Computed values

[PBEsol] β-Si3N4, input structure in space group P63/m: volume per atom = 10.6 Å³ per atom [expt.: volume = 10.39 Å³/atom (150 K, diffraction)]
[PBEsol] SO2 (space group P43212): density ρ = 1.781 g/cc, mean nearest-neighbour distance = 1.454 Å [expt.: SO2 (phase not stated): density = 1.9 g/cm³]
[PBEsol] L12 Ni3Fe, under biaxial strain of +1.2% in the (001) plane: density ρ = 8.995 g/cc, mean nearest-neighbour distance = 2.464 Å, min. Fe–1NN distance = 2.464 Å, longest Fe–neighbour distance in the first coordination sphere = 2.495 Å, out-of-plane strain ε⊥ for the (001) orientation = -1.355 %
[PBEsol] orthorhombic SrPbHf2O6 (space group #25): formation energy = -3.07 eV atom⁻¹
[PBEsol] hexagonal HfN (space group #194), under biaxial strain of -3% in the (0001) plane: length of lattice vector a = 3.036 Å, lattice constant c = 5.493 Å, density ρ = 14.58 g/cc, mean nearest-neighbour distance = 2.227 Å, min. Hf–1NN distance = 2.227 Å, longest Hf–neighbour distance in the first coordination sphere = 2.227 Å [expt.: unstrained HfN (Fm-3m): density = 13.8 g/cm³]
[r2SCAN] hexagonal Nb5N6 (space group #193), under biaxial strain of +1% in the (11-20) plane: E(ε) − E(0) = 3.755 meV per atom, mean in-plane normal stress in the tension-positive convention = 5.591 GPa
[SevenNet-l3i5 (machine-learned potential)] SnO, ultrathin sheet, -1% equibiaxial in-plane strain (remark: without LO-TO splitting): top zone-centre optical mode = 413 cm^-1
[PBE+D3(BJ)] trigonal ZrPt3S4Se4 (space group #156): formation energy = -0.68 eV atom⁻¹
[HSEsol] GeSc4Te7 (space group P-3m1), -1.6% biaxial strain in the (0001) plane: theoretical direct band gap = 1.809 eV
[PBEsol] wurtzite AlN (space group #186), constrained to the GaN lattice: stiffness matrix element C33 = 307.9 GPa, stiffness matrix element C44 = 102.6 GPa, Poisson's ratio (Voigt–Reuss–Hill average) = 0.185, longitudinal acoustic velocity (polycrystalline average) = 9.979 km/s, aggregate shear-wave velocity VS = 6.204 km/s, Debye temperature derived from elastic moduli = 905.3 K [expt.: unstrained AlN (P63mc): C33 = 388.5 GPa (single crystal, 300 K), transverse speed of sound = 6.4 km/s (from the single-crystal elastic constants); unstrained AlN (hexagonal, P63mc): C44 = 118 GPa (single crystal, 298 K), Poisson's ratio = 0.25 (ceramic); unstrained AlN (wurtzite, P63mc): longitudinal speed of sound = 10.127 km/s, Debye temperature = 1150 K]
[PBEsol] orthorhombic AgHg2GaS4 (space group #31): mh* (harmonic average over directions) = 0.166 m₀
[PET-OMat-S (machine-learned potential)] Rb2Au2I5Cl (space group Cm), -2% biaxial strain in the (100) plane: E(ε) − E(0) = 2.537 meV per atom, mean in-plane normal stress in the tension-positive convention = -0.522 GPa
[PBEsol] tetragonal NaBiS2 (space group #141), under biaxial strain of +1% in the (001) plane: out-of-plane strain ε⊥ for the (001) orientation = -0.407 %
[PBE+D3(BJ)] triclinic MnReS4 (space group #2), uniaxial strain ∥ [001]: -2.25%: volume per atom = 16.6 Å³ per atom
[PBE+D3(BJ)] Janus SnSSe (space group #156): stiffness matrix element C33 = 31.66 GPa, stiffness matrix element C44 = 11.21 GPa
[LDA] SnMoS2Se2 (space group P-6m2), +1% biaxial strain in the (0001) plane (remark: without LO-TO splitting): top zone-centre optical mode = 355 cm^-1
[PET-OMAD-S (machine-learned potential)] cubic PtAu (space group #227): energy relative to the ordered R-3m structure = 3.850 meV per atom
[WC] orthorhombic GeSc2STe3 (space group #44): theoretical bandgap = 0.18 eV
[SevenNet-l3i5 (machine-learned potential)] monoclinic In2AlGaMg2O8 (space group #6), uniaxial strain ∥ [001]: +1%: volume per atom = 11.9 Å³ per atom
[MACE-MPA-0 (machine-learned potential)] orthorhombic Ta2MoSi6 (space group #21): volume per atom = 14.1 Å³ per atom
[PBEsol] rhombohedral SrCaNCl (space group #160), under biaxial strain of +1.2% in the (0001) plane: E(ε) − E(0) = 2.433 meV per atom, mean in-plane normal stress in the tension-positive convention = 1.560 GPa
[PBE] rhombohedral MgZnSSe (space group #160) (remark: doubtful: it includes the strain energy of another functional's geometry): formation energy = -1.06 eV atom⁻¹
[MACE-MPA-0 (machine-learned potential)] B2 NiSi (space group #221): bulk modulus B0 = 168 GPa [expt.: NiSi (Pnma): bulk modulus = 165 GPa (powder, 300 K, synchrotron X-ray diffraction in a diamond anvil cell)]
[PBE] tetragonal GaBP2 (space group #115): volume per atom = 15.9 Å³ per atom
[MACE-MPA-0 (machine-learned potential)] KInP2S7 (space group C2), +3% biaxial strain in the (010) plane, other dimensions held: E(ε) − E(0) = 6.326 meV per atom, mean in-plane normal stress in the tension-positive convention = 1.194 GPa
[LDA] monoclinic Ge4SSe3 (space group #6): volume per atom = 21.1 Å³ per atom
[PBEsol] TaNb2N3 (space group Immm), at 2 GPa: volume per atom = 10.5 Å³ per atom
[rVV10] monoclinic MnPS4 (space group #12): net magnetic moment μ = 0.67 Bohr magnetons per atom
[PET-OMat-S (machine-learned potential)] GeGa2Te4, ultrathin sheet (remark: without LO-TO splitting): top zone-centre optical mode = 174 cm^-1
[MACE-MPA-0 (machine-learned potential)] tetragonal YInN2 (space group #123) (remark: without LO-TO splitting): top zone-centre optical mode = 431 cm^-1
[rSCAN] trigonal HfZrCN (space group #156): volume per atom = 12.6 Å³ per atom
[optB86b-vdW] hexagonal SiGe (space group #194): density of states within about 0.2 eV of the Fermi energy = 0.379 states/eV per atom, average Fermi velocity = 11.11 10⁵ m/s, ΔE relative to Imm2 = 303.6 meV per atom